Task: estimate the MACE-MPA-0 (machine-learned potential) result for BaZnC₂O₆ (R3̄m, #166).
Answer: polycrystalline shear modulus in the Voigt-Reuss-Hill approximation 25.09 GPa, modulus of elasticity (Hill average) 67.65 GPa, C11 161.2 GPa, C12 77.13 GPa, C13 39.96 GPa and C33 83.83 GPa

Q: What does MACE-MPA-0 (machine-learned potential) give for Pb₂Bi₂O₅ (P2₁/c, #14)?
A: The polycrystalline shear modulus in the Voigt-Reuss-Hill approximation is 10.44 GPa and the modulus of elasticity (Hill average) is 27.25 GPa.

Task: estimate the PET-OMat-S (machine-learned potential) result for Mn2NiCo (Pmm2).
Answer: polycrystalline shear modulus in the Voigt-Reuss-Hill approximation 97.02 GPa, modulus of elasticity (Hill average) 235.5 GPa, ν_H 0.213, longitudinal sound velocity v_l (polycrystalline) 5.466 km s⁻¹, transverse acoustic velocity v_T in polycrystalline form 3.299 km s⁻¹ and Debye temperature (elastic) 494.4 K

Q: What does PET-OMAD-S (machine-learned potential) give for Y₃Sc₂InN₆ (P3m1, #156)?
A: The polycrystalline shear modulus in the Voigt-Reuss-Hill approximation is 110.2 GPa, the modulus of elasticity (Hill average) is 272.8 GPa, the C11 is 332.6 GPa, the C12 is 100.4 GPa, the C13 is 90.96 GPa and the C33 is 332.5 GPa.

Q: What does SevenNet-0 (machine-learned potential) give for MgCd₂ZnS₄ (R3m, #160)?
A: The polycrystalline shear modulus in the Voigt-Reuss-Hill approximation is 19.40 GPa, the modulus of elasticity (Hill average) is 52.17 GPa, the C11 is 86.31 GPa, the C12 is 41.40 GPa, the C13 is 37.75 GPa and the C33 is 98.26 GPa.

Task: estimate the PET-OMat-S (machine-learned potential) result for Sc4Ga3N7 (C2/m).
Answer: polycrystalline shear modulus in the Voigt-Reuss-Hill approximation 113.6 GPa, modulus of elasticity (Hill average) 283.3 GPa, ν_H 0.247, longitudinal sound velocity v_l (polycrystalline) 7.971 km s⁻¹, transverse acoustic velocity v_T in polycrystalline form 4.622 km s⁻¹ and Debye temperature (elastic) 689.5 K

Task: estimate the PET-OMAD-S (machine-learned potential) result for Ga5P4As (Cm).
Answer: polycrystalline shear modulus in the Voigt-Reuss-Hill approximation 44.06 GPa, modulus of elasticity (Hill average) 110.5 GPa, ν_H 0.254, estimated Vickers hardness (empirical correlation) 6.653 GPa, longitudinal sound velocity v_l (polycrystalline) 5.504 km s⁻¹ and transverse acoustic velocity v_T in polycrystalline form 3.159 km s⁻¹

Q: What does PET-OMat-S (machine-learned potential) give for LiMgP (P4/nmm)?
A: The polycrystalline shear modulus in the Voigt-Reuss-Hill approximation is 45.65 GPa, the modulus of elasticity (Hill average) is 108.9 GPa, the C11 is 137.0 GPa, the C12 is 13.80 GPa, the C13 is 30.30 GPa and the C33 is 109.9 GPa.

Task: estimate the SevenNet-0 (machine-learned potential) result for Ca2TiZrO6 (P4/mmm).
Answer: polycrystalline shear modulus in the Voigt-Reuss-Hill approximation 87.16 GPa, modulus of elasticity (Hill average) 222.9 GPa, C11 275.7 GPa, C12 132.8 GPa, C13 90.44 GPa and C33 330.4 GPa

Task: estimate the PBE result for MgZn₃O₄ (P3m1, #156).
Answer: polycrystalline shear modulus in the Voigt-Reuss-Hill approximation 43.09 GPa, modulus of elasticity (Hill average) 116.0 GPa, C11 188.8 GPa, C12 103.4 GPa and C13 88.92 GPa

Task: estimate the TPSS result for cubic perovskite lead metastannate.
Answer: polycrystalline shear modulus in the Voigt-Reuss-Hill approximation 87.93 GPa, modulus of elasticity (Hill average) 224.0 GPa, C11 300.9 GPa, C12 96.80 GPa and C44 79.61 GPa

Task: estimate the PBEsol result for LaAgSb2 (P4/nmm).
Answer: polycrystalline shear modulus in the Voigt-Reuss-Hill approximation 35.41 GPa, modulus of elasticity (Hill average) 91.00 GPa, C11 120.5 GPa, C12 56.90 GPa, C13 53.21 GPa and C33 81.47 GPa

Task: estimate the PET-OMat-S (machine-learned potential) result for PtNi₃Ge₄ (Pm, #6).
Answer: polycrystalline shear modulus in the Voigt-Reuss-Hill approximation 47.45 GPa and modulus of elasticity (Hill average) 127.1 GPa

Q: What does SevenNet-0 (machine-learned potential) give for C₃Si₇ (Imm2, #44)?
A: The polycrystalline shear modulus in the Voigt-Reuss-Hill approximation is 54.51 GPa and the modulus of elasticity (Hill average) is 144.1 GPa.

Q: What does PBE give for GaInAsSb (P3m1)?
A: The polycrystalline shear modulus in the Voigt-Reuss-Hill approximation is 26.09 GPa, the modulus of elasticity (Hill average) is 65.90 GPa, the C11 is 84.60 GPa, the C12 is 32.13 GPa, the C13 is 20.78 GPa and the C33 is 100.3 GPa.

Task: estimate the SevenNet-l3i5 (machine-learned potential) result for GeTaCSn (P3m1).
Answer: polycrystalline shear modulus in the Voigt-Reuss-Hill approximation 19.96 GPa, modulus of elasticity (Hill average) 55.95 GPa, C11 111.1 GPa, C12 81.66 GPa, C13 77.56 GPa and C33 167.5 GPa

Q: What does SevenNet-l3i5 (machine-learned potential) give for Hg2SSe (P4/nmm)?
A: The polycrystalline shear modulus in the Voigt-Reuss-Hill approximation is 14.50 GPa, the modulus of elasticity (Hill average) is 39.77 GPa, the C11 is 78.26 GPa, the C12 is 39.11 GPa, the C13 is 43.30 GPa and the C33 is 59.70 GPa.

Task: estimate the SevenNet-l3i5 (machine-learned potential) result for Mg₂CuZnO₄ (P4mm, #99).
Answer: polycrystalline shear modulus in the Voigt-Reuss-Hill approximation 64.39 GPa, modulus of elasticity (Hill average) 170.4 GPa, C11 269.5 GPa, C12 83.91 GPa, C13 135.8 GPa and C33 197.4 GPa

Task: estimate the PET-OMat-S (machine-learned potential) result for Heusler TiCo₂Mn.
Answer: polycrystalline shear modulus in the Voigt-Reuss-Hill approximation 86.17 GPa, modulus of elasticity (Hill average) 216.6 GPa, C11 234.9 GPa, C12 105.1 GPa, C44 104.2 GPa and ν_H 0.257

Q: What does PET-OMat-S (machine-learned potential) give for Ga2AlNAs2 (Imm2)?
A: The polycrystalline shear modulus in the Voigt-Reuss-Hill approximation is 49.70 GPa, the modulus of elasticity (Hill average) is 124.5 GPa, the ν_H is 0.252, the estimated Vickers hardness (empirical correlation) is 7.505 GPa, the longitudinal sound velocity v_l (polycrystalline) is 5.538 km s⁻¹ and the transverse acoustic velocity v_T in polycrystalline form is 3.188 km s⁻¹.

Q: What does SevenNet-0 (machine-learned potential) give for Ga3As2Sb (P3m1)?
A: The polycrystalline shear modulus in the Voigt-Reuss-Hill approximation is 18.70 GPa, the modulus of elasticity (Hill average) is 49.50 GPa, the C11 is 75.85 GPa, the C12 is 34.11 GPa, the C13 is 30.78 GPa and the C33 is 78.53 GPa.

Task: estimate the PBEsol result for baddeleyite-type TiO2 (P21/c).
Answer: polycrystalline shear modulus in the Voigt-Reuss-Hill approximation 102.2 GPa, modulus of elasticity (Hill average) 261.4 GPa, ν_H 0.279, longitudinal sound velocity v_l (polycrystalline) 8.477 km s⁻¹ and transverse acoustic velocity v_T in polycrystalline form 4.697 km s⁻¹
Experiment gives TiO2 (phase not stated) a Poisson's ratio of 0.28 (polycrystal, 298 K) and a transverse speed of sound of 5.13 km/s (298 K). Experiment gives TiO2 (rutile, P42/mnm) a shear modulus of 108.1 GPa, a Young's modulus of 283 GPa (ceramic) and a longitudinal speed of sound of 9.21 km/s.

Task: estimate the PBEsol result for cubic perovskite cesium trifluorostannate.
Answer: polycrystalline shear modulus in the Voigt-Reuss-Hill approximation 17.66 GPa, modulus of elasticity (Hill average) 47.03 GPa, C11 88.07 GPa, C12 25.92 GPa and C44 11.86 GPa

Task: estimate the PET-OMat-S (machine-learned potential) result for Fe₂CoPd₃Ni₂ (Amm2, #38).
Answer: polycrystalline shear modulus in the Voigt-Reuss-Hill approximation 77.00 GPa, modulus of elasticity (Hill average) 198.4 GPa, ν_H 0.288, longitudinal sound velocity v_l (polycrystalline) 5.149 km s⁻¹, transverse acoustic velocity v_T in polycrystalline form 2.809 km s⁻¹ and Debye temperature (elastic) 397.6 K

Task: estimate the PBE result for aluminium antimonide (F4̄3m, #216).
Answer: polycrystalline shear modulus in the Voigt-Reuss-Hill approximation 29.05 GPa, modulus of elasticity (Hill average) 72.92 GPa, C11 76.88 GPa, C12 35.92 GPa and C44 36.73 GPa
When it is measured, the shear modulus is 31.9 GPa, the Young's modulus is 79.4 GPa (zincblende, isotropic polycrystal average), the C11 is 87.69 GPa (single crystal, 298 K), the C12 is 44.3 GPa (300 K) and the C44 is 41.55 GPa (sphalerite, 300 K, ultrasonic wave propagation).

Task: estimate the MACE-MPA-0 (machine-learned potential) result for HfW₅N₆ (P3̄1m, #162).
Answer: polycrystalline shear modulus in the Voigt-Reuss-Hill approximation 185.0 GPa, modulus of elasticity (Hill average) 486.6 GPa, C11 645.9 GPa, C12 364.8 GPa, C13 262.0 GPa and C33 883.1 GPa

Task: estimate the PET-OMat-S (machine-learned potential) result for Cs2HfVBr6 (P-3m1).
Answer: polycrystalline shear modulus in the Voigt-Reuss-Hill approximation 7.93 GPa, modulus of elasticity (Hill average) 19.85 GPa, C11 21.14 GPa, C12 6.07 GPa, C13 9.77 GPa and C33 28.83 GPa

Q: What does MACE-MPA-0 (machine-learned potential) give for ScIn₃O₆ (P3̄m1, #164)?
A: The polycrystalline shear modulus in the Voigt-Reuss-Hill approximation is 49.91 GPa, the modulus of elasticity (Hill average) is 134.5 GPa, the C11 is 229.9 GPa, the C12 is 160.1 GPa, the C13 is 92.49 GPa and the C33 is 197.3 GPa.

Task: estimate the PET-MAD-S 1.6 (machine-learned potential) result for Cd₃BeS₃Se (P3m1, #156).
Answer: polycrystalline shear modulus in the Voigt-Reuss-Hill approximation 12.77 GPa, modulus of elasticity (Hill average) 35.77 GPa, C11 67.62 GPa, C12 54.26 GPa, C13 45.13 GPa and C33 127.8 GPa

Task: estimate the LDA result for CuPt-ordered GaAlAs₂.
Answer: polycrystalline shear modulus in the Voigt-Reuss-Hill approximation 44.22 GPa and modulus of elasticity (Hill average) 110.6 GPa

Task: estimate the GFN1-xTB (tight binding) result for CGeSi₄ (P3m1, #156).
Answer: polycrystalline shear modulus in the Voigt-Reuss-Hill approximation 33.35 GPa, modulus of elasticity (Hill average) 89.23 GPa, C11 124.2 GPa, C12 77.32 GPa, C13 55.60 GPa and C33 208.8 GPa

Q: What does PBEsol give for BaSrZr₂O₆ (P4/mmm, #123)?
A: The polycrystalline shear modulus in the Voigt-Reuss-Hill approximation is 95.21 GPa, the modulus of elasticity (Hill average) is 239.2 GPa, the C11 is 331.3 GPa, the C12 is 80.69 GPa and the C13 is 78.69 GPa.